crystal  symmetry  case  measured  theory  remark  result
Cs2YbCl4  I4/mmm  at 1.5 GPa  -  r2SCAN meta-GGA  -  frequency of the lowest Γ-point optical mode (negative values denote imaginary frequencies) 43.55 cm^-1
calcite-type zinc carbonate  -  under 4.5 GPa pressure  ZnCO3 (R-3c): thermal conductivity = 3.31 W/(m K) (polycrystal, 99% dense, 308 K, measured on a machined disk), thermal conductivity = 3.47 W/(m K) (polycrystal, 308 K, Birch-type apparatus on machined disks); ZnCO3 (smithsonite, R-3c) at ambient pressure: thermal conductivity = 2.56 W/(m K) (298 K)  r2SCAN meta-GGA  -  frequency of the lowest Γ-point optical mode (negative values denote imaginary frequencies) 156.0 cm^-1; direction-averaged lattice contribution to the thermal conductivity at room temperature 7.589 W m-1 K-1; phonon thermal conductivity κph in the plane normal to c at room temperature 7.370 W m-1 K-1; lattice thermal conductivity in the c direction at room temperature 8.026 W m-1 K-1; average lattice thermal conductivity of the isotopically pure crystal at room temperature 7.736 W m-1 K-1
CsLiH2  R3m, rhombohedral  -  -  GGA-PBEsol  -  frequency of the lowest Γ-point optical mode (negative values denote imaginary frequencies) -124.5 cm^-1; mean clamped-ion dielectric constant 4.179; directionally averaged long-wavelength refractive index 2.044; extraordinary minus ordinary refractive index 0.098
Hg3Zn3Se5Te  P3m1  -  -  PET-OMAD-S (machine-learned potential)  -  frequency of the lowest Γ-point optical mode (negative values denote imaginary frequencies) 17.55 cm^-1
BaSrCu2S2F2  P4mm, tetragonal  +2.4% shear deformation between [110] and [001]  -  r2SCAN meta-GGA  -  frequency of the lowest Γ-point optical mode (negative values denote imaginary frequencies) 57.02 cm^-1; mean clamped-ion dielectric constant 5.009; directionally averaged long-wavelength refractive index 2.238
SeO2  Fdd2  -  -  PET-OMAD-S (machine-learned potential)  -  frequency of the lowest Γ-point optical mode (negative values denote imaginary frequencies) 38.46 cm^-1
NbMo4Pt2Rh  P-4m2  -  -  MACE-MPA-0 (machine-learned potential)  -  frequency of the lowest Γ-point optical mode (negative values denote imaginary frequencies) 49.34 cm^-1
In5NP4  Imm2, orthorhombic  -  -  GGA-PBEsol  -  frequency of the lowest Γ-point optical mode (negative values denote imaginary frequencies) 51.93 cm^-1
Ga2Al4N3As3  P3m1, trigonal  -  -  GGA-PBEsol  -  frequency of the lowest Γ-point optical mode (negative values denote imaginary frequencies) 38.54 cm^-1
CsMgAgTe2  Cmme  -  -  SevenNet-0 (machine-learned potential)  -  frequency of the lowest Γ-point optical mode (negative values denote imaginary frequencies) 16.24 cm^-1
niobium arsenide (NbAs)  I41md, tetragonal  (100) in-plane biaxial strain of +1.2%  -  r2SCAN meta-GGA  -  frequency of the lowest Γ-point optical mode (negative values denote imaginary frequencies) 144.5 cm^-1
beta-zirconium monosilicide  -  (010) in-plane biaxial strain of +3%  -  HISS  -  frequency of the lowest Γ-point optical mode (negative values denote imaginary frequencies) 141.1 cm^-1
KYTe2  P-3m1  -  -  GGA-PBEsol  -  frequency of the lowest Γ-point optical mode (negative values denote imaginary frequencies) 82.32 cm^-1; mean clamped-ion dielectric constant 6.867; direction-averaged lattice contribution to the thermal conductivity at room temperature 2.597 W m-1 K-1; phonon thermal conductivity κph in the plane normal to c at room temperature 3.059 W m-1 K-1; lattice thermal conductivity in the c direction at room temperature 1.673 W m-1 K-1; average lattice thermal conductivity of the isotopically pure crystal at room temperature 2.634 W m-1 K-1
CaMgVI6  P312, trigonal  (0001) in-plane biaxial strain of -1%  -  rVV10  -  frequency of the lowest Γ-point optical mode (negative values denote imaginary frequencies) 44.47 cm^-1
Ta2V3Mn  R-3m, rhombohedral  -  -  r2SCAN meta-GGA  -  frequency of the lowest Γ-point optical mode (negative values denote imaginary frequencies) 160.8 cm^-1
B1 scandium monoselenide  -  (110) in-plane biaxial strain of +0.75%  -  HSE06 hybrid DFT  -  frequency of the lowest Γ-point optical mode (negative values denote imaginary frequencies) 234.8 cm^-1
B3As2Sb  I-4m2, tetragonal  under 10 GPa pressure  -  r2SCAN meta-GGA  -  frequency of the lowest Γ-point optical mode (negative values denote imaginary frequencies) 139.8 cm^-1; direction-averaged lattice contribution to the thermal conductivity at room temperature 368.4 W m-1 K-1; phonon thermal conductivity κph in the plane normal to c at room temperature 443.1 W m-1 K-1; average lattice thermal conductivity of the isotopically pure crystal at room temperature 445.0 W m-1 K-1
CuNi2AuN  P4/mmm, tetragonal  -  -  GGA-PBEsol  -  frequency of the lowest Γ-point optical mode (negative values denote imaginary frequencies) 126.2 cm^-1; ab-plane electron-phonon resistivity at room temperature 33.56 μΩ-cm; phonon-induced electrical resistivity in the c direction at room temperature 77.94 μΩ-cm; electron-phonon coupling constant λ 0.605; 300 K electron mean free path 6.871 nm
Mg5S4Te  I-4m2, tetragonal  -  -  SG4  -  frequency of the lowest Γ-point optical mode (negative values denote imaginary frequencies) 45.06 cm^-1; mean clamped-ion dielectric constant 4.573; directionally averaged long-wavelength refractive index 2.139; extraordinary minus ordinary refractive index -0.004
Sn6CSi3  R3m, rhombohedral  -  -  r2SCAN meta-GGA  doubtful: this method may have relaxed the cell to another structure than the given one  frequency of the lowest Γ-point optical mode (negative values denote imaginary frequencies) 18.15 cm^-1
PtSn3S8  R-3m, rhombohedral  -  -  GGA-PBEsol  -  frequency of the lowest Γ-point optical mode (negative values denote imaginary frequencies) 66.09 cm^-1
Ti4NiAg  Cmmm, orthorhombic  -  -  HSE06 hybrid DFT  -  frequency of the lowest Γ-point optical mode (negative values denote imaginary frequencies) -114.0 cm^-1
Li4SrSb2  R-3m, rhombohedral  +1.5% shear deformation between [1-100] and [0001]  -  r2SCAN meta-GGA  -  frequency of the lowest Γ-point optical mode (negative values denote imaginary frequencies) 66.56 cm^-1
Zr3HfCN3  P4mm, tetragonal  -  -  MACE-MPA-0 (machine-learned potential)  -  frequency of the lowest Γ-point optical mode (negative values denote imaginary frequencies) 101.8 cm^-1
ScNb2Zn  P4/mmm, tetragonal  -  -  GGA-PBEsol  -  frequency of the lowest Γ-point optical mode (negative values denote imaginary frequencies) 143.9 cm^-1
antimony sulfobromide (SbSBr)  C2/m, monoclinic  under 8 GPa pressure  -  vdW-DF2  -  frequency of the lowest Γ-point optical mode (negative values denote imaginary frequencies) 50.83 cm^-1
MgYPdAg  F-43m, cubic  -  -  SevenNet-0 (machine-learned potential)  -  frequency of the lowest Γ-point optical mode (negative values denote imaginary frequencies) 56.83 cm^-1
AuMnS2  R-3m, rhombohedral  -  -  GGA-PBEsol  -  frequency of the lowest Γ-point optical mode (negative values denote imaginary frequencies) 87.98 cm^-1
Zr3S4Te2  P3m1, trigonal  (0001) in-plane biaxial strain of -1%  -  r2SCAN+D3(BJ)  -  frequency of the lowest Γ-point optical mode (negative values denote imaginary frequencies) 20.72 cm^-1
YZrIn  P63/mmc, hexagonal  -  -  HSE06 hybrid DFT  -  frequency of the lowest Γ-point optical mode (negative values denote imaginary frequencies) -161.4 cm^-1
Al5N4Sb  R3m  -  -  PET-MAD-S 1.6 (machine-learned potential)  -  frequency of the lowest Γ-point optical mode (negative values denote imaginary frequencies) 43.48 cm^-1
ScZrN2  P4/mmm, tetragonal  uniaxial [110] strain of -0.5%  -  GGA-PBEsol  -  frequency of the lowest Γ-point optical mode (negative values denote imaginary frequencies) 245.8 cm^-1